DFT results

1. ZrGeO4 (I41/a), ion: O, by: vacancy, directions: 1: a learned potential (on structures that it relaxed and DFT didn't) migration barrier for O by vacancies along the easiest path, by a learned potential 1.38 eV
2. orthorhombic BeSiN<sub>2</sub>: r2SCAN volume 8 Å³/atom; vs measured: volume = 8.36 Å³/atom (diffraction)
3. Ba<sub>2</sub>Cu<sub>6</sub>P<sub>5</sub> (I4/mmm): r2SCAN volume 18 Å³/atom
4. FeBeB (Pnma), (210) surface: r2SCAN work function 5.1 eV
5. Li2Fe2Si4O11 (P-1): r2SCAN+U bulk modulus 85 GPa
6. NbNiAl (Imma): the RPA on formation and cohesion (on r2SCAN's orbitals) cohesive energy by the RPA 5.28 eV per atom, formation energy by the RPA -0.464 eV per atom
7. Ag3SbO4 (P-3m1): HSE06 calculated band gap 0.9 eV
8. K<sub>2</sub>NaInSb<sub>2</sub> (Cmce): r2SCAN+rVV10 mean linear thermal expansion at 300 K in the full quasi-harmonic approximation by r2SCAN 26.2 10⁻⁶/K, share of the positive part of the expansion at 300 K that modes with a negative Grüneisen parameter cancel, by r2SCAN 0.00 %
9. Ba<sub>2</sub>PI (R-3m): r2SCAN calculated band gap 1.6 eV
10. Mn<sub>2</sub>FeGa<sub>3</sub> (Cmce): r2SCAN shear modulus 70 GPa, Young's modulus 173 GPa
11. Nb<sub>3</sub>Mn<sub>7</sub>FeIn(0001) slab (P3m1): r2SCAN surface energy 1.7 J/m2
12. CrO(PO<sub>4</sub>) (P4/n): HSE06+D3 volume 11 Å³/atom
13. BaSrMgWO6 (F-43m): r2SCAN volume 13 Å³/atom
14. BaO<sub>3</sub> (Aea2): r2SCAN volume 17 Å³/atom
15. FeTa<sub>2</sub>S<sub>6</sub>(0 0 1) slab (Cm), non-spin-polarized: r2SCAN surface energy 0.0 J/m2
16. L12 Ni3Ge (Pm-3m), (110) surface: r2SCAN surface energy 2.1 J/m2
17. C<sub>14</sub>H<sub>12</sub>O<sub>3</sub>N<sub>4</sub> (P2<sub>1</sub>): G₀W₀@r2SCAN, before the exciton calculated band gap by G0W0, before the exciton 3.77 eV
18. Sr3(AsO4)2 (R-3m): r2SCAN bulk modulus 92 GPa
19. Hf<sub>5</sub>Ge<sub>3</sub> (P6<sub>3</sub>/mcm): r2SCAN density 12.20 g/cm³, energy above competing phases 7 meV/atom, cohesive energy 6.22 eV/atom, states at Fermi level 0.37 per eV per atom
20. Ba2RhGe (P21/m), double counting: fixed, bands: pbesol, kelvin: 600: PBEsol+DMFT at 600 K with a fixed double counting magnetic ions' share of the states at the poorer edge of the gap by DMFT, taken as 0 if there is no gap or a wide band sets it 0.00 %
21. Co<sub>2</sub>Sn<sub>3</sub>S<sub>3</sub>(2-1-13) slab (R-3), non-spin-polarized: r2SCAN surface energy 1.0 J/m2
22. Li<sub>2</sub>CrO<sub>4</sub> (R-3): r2SCAN+U volume 12 Å³/atom; vs measured: volume = 12.68 Å³/atom (diffraction)
23. FeCrTeO6 (Cmmm): r2SCAN energy of formation -1.7 eV/atom
24. C<sub>12</sub>TeF<sub>10</sub>(1 0 -2) slab (P2<sub>1</sub>): r2SCAN+D4 surface energy 0.1 J/m2
25. CsHSeO<sub>4</sub> (P2<sub>1</sub>/c): diffusion Monte Carlo on cohesion (with LDA's fixed nodes, against r2SCAN) correction by diffusion Monte Carlo to the cohesive energy -0.01 eV per atom
26. ordered Sc<sub>2</sub>Te<sub>2.5</sub>Se<sub>0.5</sub> (C2/m): HSE06 calculated band gap 0.5 eV
27. ordered CuGaTe<sub>1.5</sub>Se<sub>0.5</sub>(2 1 0) slab (C2): r2SCAN+rVV10 surface energy 0.6 J/m2
28. TaBeGa (C2/m): r2SCAN energy of formation -0.3 eV/atom
29. V<sub>2</sub>Ru<sub>3</sub>In(0 0 1) slab (P4/mmm): r2SCAN work function 4.0 eV
30. h-Fe<sub>3</sub>O<sub>4</sub> (Cmcm), u: 6.2, double counting: following, bands: pbesol, kelvin: 600: PBEsol+DMFT at 600 K with U = 6.2 eV, paramagnetic (remark: probably too wide) paramagnet's gap by DMFT 3.18 eV
31. Ta3Al2C (P4132): r2SCAN bulk modulus 219 GPa
32. CdZnSi2As4 (I-4): HSE06 energy of formation -0.2 eV/atom